PBE predicts that GeSiN2O (P21) (+1.5% biaxial strain in the (100) plane) has a total energy per atom referenced to zero strain of 3.804 meV per atom and a mean biaxial stress (tension positive) of 3.305 GPa.
PBE+D3(BJ) gives NbSe4W (C2/m) (-1% biaxial strain in the (100) plane) a maximum distance from Se to its first-shell neighbors of 2.586 angstrom and an ε_⊥ (normal to the (100) plane) of 0.343 %.
PBEsol gives BaCuO4Ti (I4mm) (at 2 GPa) a volume strain ε_V of -1.305 %.
SevenNet-0 (machine-learned potential) gives wurtzite magnesium selenide (P63mc) an isotropic shear modulus μ (Hill approximation) of 19.66 GPa, an E_VRH of 51.79 GPa, a single-crystal elastic constant C11 of 76.52 GPa, a single-crystal elastic constant C12 of 37.26 GPa, a single-crystal elastic constant C13 of 30.66 GPa and a single-crystal elastic constant C33 of 75.32 GPa.
r2SCAN predicts that CPbSSi (R3m) (at 2 GPa) has an atomic volume of 21.2 Å³/atom.
PBEsol gives stannite-type copper zinc tin selenide (+3% biaxial strain in the (001) plane) a calculated VBM–CBM gap of 0.00 eV. Experiment gives unstrained Cu2ZnSnSe4 (I-4) a band gap of 1.0 eV.
PBEsol predicts that Ga5InN6 (Cm) (-0.5% biaxial strain in the (001) plane) has a total energy per atom referenced to zero strain of 0.827 meV per atom and a mean biaxial stress (tension positive) of -1.728 GPa.
HSEsol gives a free-standing 2D crystal of lead monoselenide an electron affinity of 3.20 eV.
r2SCAN predicts that Hf4Ti2SiGeO16 (P-4m2) has an atomic volume of 11.6 Å³/atom.
PBE0@PBE gives MoSeTe (P-6m2) (+2% biaxial strain in the (0001) plane, other dimensions held) a calculated VBM–CBM gap of 1.50 eV.
GLLB-SC gives InO7Si2Y (C2) (-3% uniaxial strain along [001]) a calculated direct band gap of 6.450 eV.
PBEsol gives BeZn3O4 (P3m1) an a-axis lattice constant of 3.089 angstrom, a cell parameter along the c axis of 10.28 angstrom, a volumetric mass density of 5.265 g/cm3 and a ⟨d_NN⟩ of 1.844 angstrom.
PET-OMat-S (machine-learned potential) gives Heusler InMnNi2 an atomic volume of 13.8 Å³/atom. In the lab, it shows a volume of 14.01 Å³/atom (diffraction).
r²SCAN+rVV10 gives magnesium metasilicate (R3c) (remark: without LO-TO splitting) a highest optical phonon frequency at Γ of 864 cm^-1. When MgSiO3 (R-3) is measured, the highest zone-centre phonon is 802 cm⁻¹ (powder, 293 K, Raman spectroscopy).
GW (G₀W₀@PBE) predicts that hafnium(IV) silicate (F-43m) has a calculated direct band gap of 7.082 eV.
PBE predicts that HfO6PbSrZr (Pm) has an atomic volume of 14.6 Å³/atom.
LDA predicts that LaPbAlZrO6 (F-43m) has a formation energy per atom of -3.16 eV/atom.
PBEsol gives Cu3TeS3Cl (R3m) (+3% shear strain between [1-100] and [11-20]) (remark: doubtful) a harmonic average of the effective mass of holes over crystal directions of 0.835 m_e.
PBE+rVV10L gives PtS4Zr (P2/m) (-3% biaxial strain in the (100) plane, other dimensions held) (remark: doubtful) a m_e* of 0.61 m_e.
LDA predicts that chromium disulfide (I-42d) (remark: doubtful: the cells may be in different spin or electronic states, so their differences needn't come from the stated change) has a magnetic moment per atom of 0.64 Bohr magnetons per atom.
PET-OMAD-S (machine-learned potential) predicts that Al6GaN8Y (Pm) has a bulk modulus K of 174 GPa.
LAK gives Cs2NaInCl6 (Fm-3m) an atomic volume of 29.1 Å³/atom.
PBE predicts that ScTe2Tl (R-3m) has a formation energy per atom of -0.92 eV/atom.
PBE predicts that wurtzite BAs (P63mc) has an ε_s of 9.8.
r2SCAN predicts that cubic dipotassium hexafluoromanganate has a maximum local spin moment of 2.781 Bohr magnetons.
PBE gives a free-standing 2D crystal of cadmium monoxide a calculated VBM–CBM gap of 0.00 eV.
PBE predicts that Co3Fe2Ni3 (P-4m2) has a magnetic moment per atom of 1.49 Bohr magnetons per atom.
PET-OMat-S+D3(BJ) (machine-learned potential) predicts that CdGa4Se8Zn (C2) has an isotropic shear modulus μ (Hill approximation) of 23.08 GPa, an E_VRH of 58.11 GPa, a Poisson's ratio (Voigt–Reuss–Hill average) of 0.259, a polycrystalline longitudinal sound velocity of 3.680 km/s, a speed of sound (shear waves, polycrystal) of 2.100 km/s and a θ_D from elastic constants of 238.7 K.
PBEsol+D3 predicts that GeSiO4 (Cmmm) (at 3 GPa) has an atomic volume of 8.6 Å³/atom.
PBEsol predicts that Ti2N2Se (Cmc21) has a calculated VBM–CBM gap of 0.84 eV.
PET-OMat-S (machine-learned potential) predicts that CrFePt2P2 (P-62m) (remark: without LO-TO splitting) has a highest optical phonon frequency at Γ of 411 cm^-1.
AM05 gives skutterudite iridium triantimonide (-2.4% uniaxial strain along [111], other dimensions held) a calculated direct band gap of 0.246 eV.